DFT results

| Compound | Symmetry | Case | Theory | Remark | Result | experiment |
|---|---|---|---|---|---|---|
| zincite (zinc monoxide) | - | -2.4% biaxial strain in the (10-10) plane | HSE06 | - | unit cell dimension c 5.098 Å; theoretical density 5.789 g/cm^3; mean nearest-neighbour (NN) spacing 1.965 Å; shortest Zn nearest-neighbour distance 1.965 Å; maximum first-shell bond length around zinc 1.974 Å; relative change in the (10-10) interplanar spacing 2.589 % | unstrained ZnO (P63mc): a = 3.25, c = 5.204 Å (bulk), density = 5.66 g/cm³ (300 K) |
| BaCaPtO3 | C2/m | - | r²SCAN | - | calculated direct gap Eg,dir 1.315 eV | - |
| MgZn4SSe4 | R3m | - | LDA | - | volume 21.7 Å3/atom | - |
| ramsdellite-type titanium(IV) oxide | - | +1.2% biaxial strain in the (100) plane | r²SCAN | - | calculated direct gap Eg,dir 3.029 eV | unstrained TiO2 (anatase, I41/amd): smallest direct gap = 3.5 eV |
| K2NiF4-type calcium orthosilicate | I4/mmm | +3% biaxial strain in the (100) plane, other dimensions held | HSE06 | - | mean nearest-neighbour (NN) spacing 1.992 Å; shortest O nearest-neighbour distance 1.784 Å; maximum first-shell bond length around oxygen 1.838 Å | - |
| RbMgCl3 (rubidium magnesium trichloride) | Pm-3m | +0.5% biaxial strain in the (110) plane | HSE06 | - | calculated direct gap Eg,dir 5.972 eV; elastic strain energy 0.265 meV/atom; average in-plane stress (tensile positive) 0.332 GPa | - |
| YAl2S3 | P-3m1 | - | PBEsol | - | formation energy per atom -1.06 eV atom⁻¹ | - |
| ZrPt2 | I4/mmm | - | r²SCAN | - | volume 17.5 Å3/atom | - |
| HfRuSn | F-43m | - | PET-OMat-S (machine-learned potential) | without LO-TO splitting | highest Γ-point phonon frequency 146 1/cm | - |
| Ca2AlSn3Ge4 | Cm | - | PBEsol | - | formation energy per atom -0.26 eV atom⁻¹ | - |
| TaNiSb | P63/mmc | - | PBEsol | doubtful | density of states N(E) averaged over approximately EF ± 0.2 eV 0.712 states/eV per atom; c-axis unscreened plasma energy 3.402 eV | - |
| LaTaN2O | Ima2 | - | HSE06 | - | calculated direct gap Eg,dir 2.228 eV | LaTaN2O (alloy, Imma): band gap = 2.0 eV (optical measurement) |
| MnRh | Pm-3m | +2.4% biaxial strain in the (110) plane | HSE06 | - | volume 15.1 Å3/atom | unstrained MnRh (Pm-3m): volume = 14.20 Å³/atom (diffraction) |
| Sr2MgZn | P4/mmm | +1.12% shear strain between [100] and [001] | PET-OMat-S (machine-learned potential) | - | elastic strain energy 0.263 meV/atom; shear stress σs 0.218 GPa | - |
| AlNb2B6 | P6/mmm | on the lattice of MgNb2B6 | r²SCAN | - | mean nearest-neighbour (NN) spacing 1.986 Å; ⟨d⟩ from the Al site to its 12 NNs 2.430 Å | - |
| CdZn4Se4Te | Imm2 | - | TM | - | effective mass of electrons 0.10 mₑ | - |